According to rev-vdW-DF2, a neutral Mo antisite on the Te site (Mo<sub>Te</sub>) in 2H-molybdenum ditelluride (space group P6<sub>3</sub>/mmc, no. 194) ((0001)-oriented, in-plane biaxial strain of +1%, supercell size 24 atoms) has an average outward displacement of the defect's nearest neighbors of -0.138 Å and a largest displacement magnitude among host-lattice atoms of 0.141 Å.

At the DFT (LDA) level, the (010) face of MnCoP (space group Pnma, no. 62) (5.1 Å thick) shows a work function of 4.55 eV.

According to DFT (r2SCAN), Sc<sub>2</sub>AlGaSiO<sub>8</sub> (space group Cm, no. 8) (remark: doubtful: it includes the strain energy of another functional's geometry) has a mixing enthalpy with respect to C2/m Sc<sub>2</sub>Ga<sub>2</sub>SiO<sub>8</sub> and C2/m Sc<sub>2</sub>Al<sub>2</sub>SiO<sub>8</sub> of 2.810 meV atom⁻¹.

At the DFT-PBEsol level, Si substituting for Sb (next to 3 Ge and 1 Hg) in HgGeSb2 (space group R3m) (7.14% Si) shows a lattice parameter a of 4.406 Å, a c-axis lattice parameter of 21.96 Å, an average bond length at the dopant site (4 nearest neighbors) of 2.492 Å and a volumetric strain based on volume per atom of -2.774 %.

According to HSE06@PBE, a neutral Al antisite on the As site (Al<sub>As</sub>) in Al<sub>5</sub>P<sub>4</sub>As (space group I-4, no. 82) (40-atom supercell) has a calculated energy of the lowest unoccupied state relative to the highest occupied state of 0.684 eV, a M<sub>tot</sub> per cell of 2 μ_B and a largest atomic spin magnetic moment of 0.194 μ_B.

At the PBE0@PBE level, CdSnF<sub>6</sub> (space group R-3, no. 148) shows a calculated largest gap near E<sub>F</sub> of 6.737 eV and a calculated energy of the lowest unoccupied state relative to the highest occupied state of 6.737 eV.

At the DFT-PBEsol level, SnGe<sub>2</sub>SiO<sub>8</sub> (space group Imm2, no. 44) shows a hole effective mass m<sub>h</sub>* harmonically averaged over directions of 1.311 m_e, a Hill shear modulus of 123.0 GPa, a Young's modulus (Voigt–Reuss–Hill average) of 313.0 GPa, an isotropic Poisson ratio (VRH) of 0.273, a longitudinal wave velocity of the polycrystalline aggregate of 8.111 km s⁻¹ and a polycrystalline shear wave velocity of 4.533 km s⁻¹.

At the DFT (LDA) level, HfTaZr<sub>6</sub>Si<sub>8</sub> (space group Pm, no. 6) shows a mean density of states in a window of roughly ±0.4 eV centred on E<sub>F</sub> of 0.324 states/eV per atom and a mixing enthalpy with respect to Pm HfZr<sub>3</sub>Si<sub>4</sub> and Pm TaZr<sub>3</sub>Si<sub>4</sub> of -1.121 meV atom⁻¹.

According to hybrid DFT (HSE06), a neutral Ru vacancy defect (Vac<sub>Ru</sub>) in cubic ruthenium ditelluride (24-atom supercell) has a calculated largest gap near E<sub>F</sub> of 0.209 eV, a calculated energy of the lowest unoccupied state relative to the highest occupied state of 0.000 eV, a M<sub>tot</sub> per cell of 0.002 μ_B and a largest atomic spin magnetic moment of 0.001 μ_B. Experiment gives undoped RuTe2 (Pa-3) a band gap of 0.39 eV (single crystal, optical absorption).

According to hybrid DFT (HSE06), K2ReICl5 (space group I4mm, No. 107) has a net spin moment of 0.33 Bohr magnetons per atom.

According to SevenNet-l3i5+D3(BJ) (machine-learned potential), cesium cadmium bromide (space group P6<sub>3</sub>/mmc, no. 194) has a ΔE<sub>f</sub> of -1.49 eV/atom. As measured, it has a formation enthalpy of -743 kJ/mol, or -1.54 eV/atom (powder, 298.1 K, solution calorimetry).

According to AM05, the (10-10) face of NbReSi (space group P-62m, no. 189) (11.9 Å thick) (remark: doubtful: it includes the strain energy of another functional's geometry) has a surface energy per unit area of 3.00 J m-2.

According to DFT-PBEsol, the (10-10) face of beta-copper(I) chloride (6.6 Å thick) (remark: doubtful: the cells may differ in a second way, such as a distortion that only some of them made, so their differences needn't come from the stated change) has an electron affinity χ of 3.66 eV.

According to PW91, the (001) face of clinoenstatite-type magnesium metagermanate (7.6 Å thick) (remark: doubtful: it includes the strain energy of another functional's geometry) has a surface energy per unit area of 1.27 J m-2.

At the DFT-PBE level, a neutral Mo vacancy (site 1 of 2) in MoN (space group P63/mmc) (under -1% of biaxial strain in the (0001) plane, 32-atom cell) shows an average outward displacement of the defect's nearest neighbors of 0.025 Å and a largest displacement magnitude among host-lattice atoms of 0.179 Å.

According to DFT (LDA), Pd substituting for Cu (Pd<sub>Cu</sub>) in BaCu<sub>2</sub>As<sub>2</sub> (space group I4/mmm, no. 139) (substitution level 1/10) has a mean density of states in a window of roughly ±0.4 eV centred on E<sub>F</sub> of 0.438 states/eV per atom.

At the DFT-PBEsol level, a neutral Ti vacancy defect (Vac<sub>Ti</sub>) in magnesium titanate (space group C2/m, no. 12) (30-atom supercell) shows a M<sub>tot</sub> per cell of 3.913 μ_B and a largest atomic spin magnetic moment of 0.958 μ_B.

According to DFT-PBEsol, Na<sub>6</sub>O<sub>2</sub>BrCl (space group Fm-3m, no. 225) has an average high-frequency dielectric constant of 3.096, a long-wavelength refractive index n<sub>∞</sub> averaged over polarisation directions of 1.760 and a n<sub>e</sub> − n<sub>o</sub> of 0.000.

At the PET-OMat-S (machine-learned potential) level, Sb substituting for As (Sb<sub>As</sub>) in lithium hexafluoroarsenate (space group R-3, no. 148) (substitution level 1/4) shows an energy of substitution of -1.31 eV.

According to DFT (r2SCAN), the (001) face of AuGa (space group Pnma, no. 62) (9.4 Å thick) has a surface energy per unit area of 0.95 J m-2.

At the HSE06@PBE level, a two-dimensional structure of monoclinic indium monoselenide (2 ML) shows a calculated energy gap of 2.11 eV. In the lab, InSe (layered, R3m) shows a band gap of 1.25 eV (few layers, 300 K, photocurrent spectroscopy).

At the PET-OMat-S (machine-learned potential) level, Ni<sub>6</sub>CdHg<sub>2</sub>Pb<sub>3</sub> (space group P-6m2, no. 187) shows a Hill shear modulus of 36.71 GPa, a Young's modulus (Voigt–Reuss–Hill average) of 97.11 GPa, an elastic stiffness c11 of 157.1 GPa, an elastic stiffness c12 of 76.42 GPa, an elastic stiffness c13 of 55.39 GPa and an elastic stiffness c33 of 138.2 GPa.

According to PBE+D3(BJ), a sheet of PbHfNP (space group R3m) (1 layer) has an average nearest-neighbor distance of 2.398 Å, a thickness t measured between outermost atomic centres of 4.295 Å and a lattice parameter a of 3.504 Å.

According to rSCAN, a neutral N vacancy defect (Vac<sub>N</sub>) (next to 3 Mo and 3 Ti) in TiMo<sub>3</sub>N<sub>4</sub> (space group P-6m2, no. 187) (32-atom cell, μ<sub>i</sub> = μ<sub>i</sub>(pure element)) (remark: doubtful: it includes the strain energy of another functional's geometry) has a formation energy E<sub>f</sub> of 3.17 eV.